Simulation summary

CsRbSc2Se4 (C2/m), -1.5% uniaxial strain along [001], other dimensions held
functional: DFT (PBE)
calculated minimum direct energy gap: 1.392 eV

ordered Mg0.5Zn0.5O (P-3m1), ε_[11-20] = -2.4%, uniaxial
functional: DFT (PBEsol)
calculated minimum direct energy gap: 1.877 eV
expt.: Mg0.5Zn0.5O (alloy, P63mc): band gap 4.5 eV (film)

In3AlO6 (Cm), at 4 GPa
functional: mBJ
calculated minimum direct energy gap: 3.634 eV

Ba2ScNbO6 (P4/mmm)
functional: GW (G₀W₀@PBE)
calculated minimum direct energy gap: 2.149 eV